Computed values

Compound  Space group  Case  Method  Remark  Result  experiment
Ag9InGaBi  P3m1  -  PW91  -  density of states N(E) averaged over approximately EF ± 0.4 eV 0.333 states/eV per atom  -
W2Mo  Fmmm  uniaxial [010] strain of +0.75%  DFT-r2SCAN  -  density of states N(E) averaged over approximately EF ± 0.2 eV 0.440 states/eV per atom; average band velocity magnitude at EF 7.986 10⁵ m/s; E_strained − E_unstrained 1.160 meV/atom; uniaxial stress (tension positive) 3.104 GPa  -
Ge5SnN8  Pm  -  PET-MAD-S 1.6 (machine-learned potential)  -  Hill-averaged shear modulus GH 67.14 GPa; Young's modulus (Voigt–Reuss–Hill average) 176.1 GPa  -
Hf3Zr  Pmm2  +2.4% biaxial strain in the (010) plane, other dimensions held  DFT-PBEsol  -  mean nearest-neighbour distance 3.131 Å; minimum first-shell distance around Hf 3.128 Å; longest Hf bond length in the first coordination shell 3.257 Å  -
CdMn4S5  R-3m  (0001) plane strained biaxially by +1.5%, remaining dimensions unchanged  DFT-PBEsol  -  density of states N(E) averaged over approximately EF ± 0.2 eV 0.463 states/eV per atom; spin polarisation near the Fermi level -17.22 %; maximum atom-resolved spin moment 4.003 μB; average in-plane stress (σxx + σyy)/2 (tensile > 0) 2.380 GPa  -
AgInSb2  P-6m2  -  SCAN  doubtful  density of states N(E) averaged over approximately EF ± 0.2 eV 0.485 states/eV per atom  -
MoN  P63mc  -  revPBE  -  density of states N(E) averaged over approximately EF ± 0.2 eV 0.720 states/eV per atom; average band velocity magnitude at EF 3.699 10⁵ m/s  -
WMo2N3  C2/m  [100]–[010] shear strain: +1.8%  DFT-r2SCAN  -  density of states N(E) averaged over approximately EF ± 0.4 eV 0.446 states/eV per atom; E_strained − E_unstrained 2.633 meV/atom; shear stress 4.685 GPa  -
WS2  R-3m  -  AM05  -  density of states N(E) averaged over approximately EF ± 0.2 eV 0.341 states/eV per atom; average band velocity magnitude at EF 4.568 10⁵ m/s  -
KRbBi2F8  P2/m  -  DFT-PBEsol  -  formation energy per atom -2.58 eV atom⁻¹  -
MgS  P63mc  -  WC  -  calculated E_gap 3.30 eV  -
CsCuVF6  C2/c  -  PBE+U  -  formation energy per atom -2.78 eV atom⁻¹  -
MgAl2CGe  P3m1  +2.4% uniaxial strain along [0001], other dimensions held  DFT-r2SCAN  -  calculated E_gap 0.00 eV  -
RbLaMgO3  Imm2  at a pressure of 2 GPa  DFT-PBEsol  -  calculated E_gap 2.04 eV  -
Cu2V2O7  C2/m  [100]–[010] shear strain: +1.12%  DFT-PBE  -  mean nearest-neighbour distance 1.749 Å; minimum first-shell distance around V 1.685 Å; longest V bond length in the first coordination shell 1.786 Å  -
Ta2NbCo9  P4/mmm  -  DFT-PBE  -  unit-cell parameter a 3.638 Å; cell parameter along the c axis 10.91 Å; mass per unit volume 11.32 g cm⁻³; mean nearest-neighbour distance 2.571 Å; minimum first-shell distance around Nb 2.569 Å; longest Nb bond length in the first coordination shell 2.573 Å  -
SnMoS4  P2/m  -  rev-vdW-DF2  -  unit-cell parameter a 5.502 Å; lattice parameter b 3.451 Å; cell parameter along the c axis 6.523 Å; mass per unit volume 4.600 g cm⁻³; mean nearest-neighbour distance 2.449 Å; angle between the a and c axes of the conventional cell 92.18 degrees  -
GeSSe  -  sheet  SCAN  doubtful  conduction band minimum below the vacuum level 5.98 eV  -
WMoN2  P3m1  [11-20]–[1-100] shear strain: +3.6%  DFT-PBE  -  mean nearest-neighbour distance 2.152 Å; minimum first-shell distance around W 2.124 Å; longest W bond length in the first coordination shell 2.263 Å  -
SnS  -  sheet, +1.5% biaxial strain in its plane  DFT-r2SCAN  doubtful: it relaxed to a cell whose proportions differ from the given one's by over 8%  orientationally averaged effective hole mass (harmonic average) 0.940 m_0; E_strained − E_unstrained 2.053 meV/atom; average in-plane stress σ2D (+ tensile, − compressive) 0.595 N/m  -
MnFeCo3Ni3  P4mm  uniaxial [001] strain of +3%  MEAM (force field)  -  E_strained − E_unstrained 5.140 meV/atom; uniaxial stress (tension positive) 4.952 GPa  -
Mn3Ir2Al3  P-6m2  +2% uniaxial strain along [0001], other dimensions held  DFT-PBE  -  magnetic moment per atom 1.28 μB/atom  -
TaW2  Fmmm  uniaxial [100] strain of +1%  DFT-PBEsol  -  mean atomic volume 16.3 A^3/atom  -
CaBaSn2O6  P4/mmm  -  rigid-ion Morse (force field)  -  C44 82.64 GPa; νH 0.259; longitudinal sound speed in the polycrystalline material 6.615 km/s; shear sound speed (polycrystalline) 3.773 km/s; Debye temperature from elastic wave velocities 524.6 K  -
Sr2TiMnO6  P4/mmm  +2% uniaxial strain along [100]  HSE03  not the ground state  magnetic moment per atom 0.30 μB/atom  -
Rb2NaBiCl6  P4/mmm  -  DFT-PBE  -  electron effective mass 0.25 m_0  -
sinoite (Si2N2O)  -  -0.5% (001) biaxial strain  revPBE+D3(BJ)  -  E_strained − E_unstrained 0.463 meV/atom; average in-plane stress (σxx + σyy)/2 (tensile > 0) -1.266 GPa  -
clinoenstatite (MgSiO3)  -  uniaxial [100] strain of +2.4%  DFT-PBEsol  -  longest O bond length in the first coordination shell 1.694 Å; mean strain normal to the load axis -0.740 %  -
AuSbSe2  P3m1  -  PET-OMat-S (machine-learned potential)  -  mean atomic volume 30.7 A^3/atom  -
ZrSiC2  P3m1  on the lattice of NbSiC2  DFT-PBEsol  -  calculated lowest direct band-gap energy E_dir 0.481 eV  -
KFe2As2  I4/mmm  uniaxial [100] strain of +1%  DFT-r2SCAN  -  calculated E_gap 0.00 eV  unstrained KFe2As2 (I4/mmm): band gap 0 eV (a metal, no gap)
CsCuO  Cmcm  -  DFT-PBEsol  -  wavenumber of the lowest-lying optical phonon at the Brillouin zone centre (negative if imaginary) 36.36 1/cm  -